Computed values

L10 PdNi (P4/mmm)
functional: PBEsol
unit-cell parameter a: 2.663 Å
length of lattice vector c: 3.554 Å
ρ: 10.88 g/cc
average nearest-neighbor distance: 2.589 Å
minimum interatomic distance: 2.589 Å

Mo₃TaS₈ (P6̄m2)
functional: r2SCAN+D3(BJ)
unit-cell parameter a: 3.209 Å
length of lattice vector c: 24.58 Å

Sr₃MgNb₂O₉ (strontium magnesium niobate) (P3̄m1)
functional: PBE
unit-cell parameter a: 5.705 Å
length of lattice vector c: 7.004 Å
ρ: 5.190 g/cc
average nearest-neighbor distance: 2.145 Å
average distance from Sr to its 12 nearest neighbors: 2.855 Å
observed: a = 5.638, c = 6.92 Å (hexagonal perovskite, ceramic, 298 K), density = 5.378 g/cm³ (hexagonal perovskite, ceramic, X-ray density)

hcp rhenium
functional: PBEsol
unit-cell parameter a: 2.749 Å
length of lattice vector c: 4.449 Å
observed: a = 2.76, c = 4.46 Å (hexagonal)

YOI (yttrium oxide iodide) (P4/nmm)
functional: PBE+D3(BJ)
unit-cell parameter a: 3.914 Å
length of lattice vector c: 9.112 Å
ρ: 5.515 g/cc
average nearest-neighbor distance: 2.612 Å
average distance from Y to its 4 nearest neighbors: 2.242 Å
observed: a = 3.93 Å

2H delafossite copper(I) gallium oxide, under -1% of biaxial strain in the (0001) plane
functional: PBE
unit-cell parameter a: 2.991 Å
length of lattice vector c: 11.59 Å

Mg2Zn2S3Se (P3m1), P substituting for Se, 1 in 4
functional: PBEsol
unit-cell parameter a: 3.913 Å
length of lattice vector c: 12.95 Å
avg. dopant–NN distance (4 neighbors): 2.322 Å
volume change per atom: -0.904 %

TaN (P-62m)
functional: PBEsol
unit-cell parameter a: 5.174 Å
length of lattice vector c: 2.895 Å
ρ: 14.47 g/cc
average nearest-neighbor distance: 2.074 Å
minimum interatomic distance: 2.035 Å
observed: a = 5.191, c = 2.906 Å (ε, hexagonal), density = 14.1 g/cm³ (hexagonal, directly measured, not X-ray density)

CoNa₃O₃ (I4̄3m), tin atom occupying a cobalt lattice site, 1 in 4
functional: PBE
unit-cell parameter a: 9.612 Å
avg. dopant–NN distance (3 neighbors): 2.023 Å
volume change per atom: 0.127 %

GeSi3 (P3m1)
functional: r2SCAN
unit-cell parameter a: 3.865 Å
length of lattice vector c: 19.18 Å

InSc₂YN₄ (I4̄m2), selenium atom occupying a nitrogen lattice site (next to 1 In, 3 Sc and 2 Y), 1 in 16
functional: PBE
unit-cell parameter a: 4.759 Å
length of lattice vector c: 9.449 Å
avg. dopant–NN distance (6 neighbors): 2.563 Å
volume change per atom: 4.891 %

SnSiO4 (C2221), N substituting for O (site 1 of 2), 1 in 16
functional: PBEsol
unit-cell parameter a: 7.126 Å
lattice parameter b: 6.963 Å
length of lattice vector c: 7.511 Å
⟨dNN⟩ at the dopant site: 1.765 Å
volume change per atom: -4.462 %

Nb2AsP (Pc)
functional: r2SCAN
unit-cell parameter a: 4.806 Å
lattice parameter b: 4.806 Å
length of lattice vector c: 6.274 Å

In₂SrBaO₅ (Cc), lanthanum atom occupying a barium lattice site, 1 in 4
functional: PBE
unit-cell parameter a: 17.36 Å
lattice parameter b: 6.168 Å
length of lattice vector c: 5.971 Å
avg. dopant–NN distance (8 neighbors): 2.671 Å
volume change per atom: -0.301 %

WMo3Se4Te4 (P3m1), S substituting for Te (site 1 of 4), 1 in 16
functional: rev-vdW-DF2
unit-cell parameter a: 3.405 Å
length of lattice vector c: 27.09 Å
avg. dopant–NN distance (3 neighbors): 2.421 Å
volume change per atom: -0.791 %

In4Ga3P6As (Cm), Si substituting for P (site 5 of 6), 1 in 12
functional: r2SCAN
unit-cell parameter a: 17.82 Å
lattice parameter b: 4.061 Å
length of lattice vector c: 9.948 Å
avg. dopant–NN distance (4 neighbors): 2.488 Å
volume change per atom: 0.528 %

thortveitite-type indium digermanate, nitrogen atom occupying an oxygen lattice site (site 2 of 3), 14.3% N
functional: PBE
unit-cell parameter a: 6.795 Å
lattice parameter b: 9.084 Å
length of lattice vector c: 5.071 Å
avg. dopant–NN distance (2 neighbors): 1.830 Å
volume change per atom: 1.633 %

bcc elemental potassium, barium on a lattice site, 1 in 32
functional: PBE
unit-cell parameter a: 5.273 Å
avg. dopant–NN distance (8 neighbors): 4.614 Å
volume change per atom: -0.291 %

ordered Ga₀.₅Al₀.₅Sb (P3m1)
functional: PBE
unit-cell parameter a: 4.388 Å
length of lattice vector c: 7.224 Å
ρ: 4.690 g/cc
average nearest-neighbor distance: 2.691 Å
minimum interatomic distance: 2.690 Å

GaP (gallium monophosphide) (R3̄m), germanium atom occupying a phosphorus lattice site, under +0.75% of biaxial strain in the (0001) plane, 1 in 14
functional: PBEsol
unit-cell parameter a: 3.856 Å
length of lattice vector c: 19.15 Å
avg. dopant–NN distance (4 neighbors): 2.397 Å
volume change per atom: 0.624 %

Hf₃As₂S₃ (P6̄2m)
functional: PBE
unit-cell parameter a: 7.173 Å
length of lattice vector c: 3.695 Å

W3GeSi5 (Fmm2)
functional: PBEsol
unit-cell parameter a: 4.555 Å
lattice parameter b: 13.66 Å
length of lattice vector c: 7.875 Å
ρ: 10.36 g/cc
average nearest-neighbor distance: 2.592 Å
minimum interatomic distance: 2.578 Å

β-plumbous oxide (Pbcm)
functional: r2SCAN+rVV10
unit-cell parameter a: 5.930 Å
lattice parameter b: 5.509 Å
length of lattice vector c: 4.706 Å
observed: a = 5.893, b = 5.49, c = 4.753 Å (diffraction, on the paper's own axes)

ordered Ge₀.₃₇₅Si₀.₆₂₅ (P3m1), phosphorus atom occupying a germanium lattice site (site 3 of 3), 1 in 12
functional: PBEsol
unit-cell parameter a: 3.883 Å
length of lattice vector c: 12.72 Å
avg. dopant–NN distance (4 neighbors): 2.367 Å
volume change per atom: -0.779 %

SnSi₅Ge₆ (P3m1), carbon atom occupying a germanium lattice site (site 5 of 6), 16.7% C
functional: PBE
unit-cell parameter a: 3.900 Å
length of lattice vector c: 19.30 Å
avg. dopant–NN distance (4 neighbors): 2.204 Å
volume change per atom: -8.680 %

InPd₂Lu₂ (P4/mbm), copper atom occupying a palladium lattice site, 12.5% Cu
functional: PBEsol
unit-cell parameter a: 7.534 Å
length of lattice vector c: 3.566 Å
avg. dopant–NN distance (9 neighbors): 2.853 Å
volume change per atom: -0.584 %

TiTaNb2C4 (P4mm)
functional: r2SCAN
unit-cell parameter a: 3.147 Å
length of lattice vector c: 8.859 Å
ρ: 8.757 g/cc
average nearest-neighbor distance: 2.180 Å
minimum interatomic distance: 2.147 Å

CdHgSSe (P3m1), Sb substituting for Se, 1 in 9
functional: PBEsol
unit-cell parameter a: 4.224 Å
length of lattice vector c: 7.004 Å
avg. dopant–NN distance (4 neighbors): 2.715 Å
volume change per atom: 0.804 %

Pb₃Ge₃Si₄ (Cm)
functional: PBE
unit-cell parameter a: 7.379 Å
lattice parameter b: 4.301 Å
length of lattice vector c: 17.58 Å
ρ: 5.718 g/cc
average nearest-neighbor distance: 2.545 Å
average distance from Pb to its 4 nearest neighbors: 2.685 Å

SnPtS (P2₁3), nitrogen atom occupying a sulfur lattice site, 1 in 8
functional: PBEsol
unit-cell parameter a: 6.060 Å
avg. dopant–NN distance (4 neighbors): 2.304 Å
volume change per atom: -2.449 %

ZrSiC₂ (R3m)
functional: PBEsol
unit-cell parameter a: 3.286 Å
length of lattice vector c: 16.86 Å
ρ: 4.529 g/cc
average nearest-neighbor distance: 1.972 Å
minimum interatomic distance: 1.899 Å

BiF₅ (bismuth(V) fluoride) (I4/m)
functional: PBE+D3(BJ)
unit-cell parameter a: 6.643 Å
length of lattice vector c: 4.336 Å
observed: a = 6.565, c = 4.23 Å (tetragonal)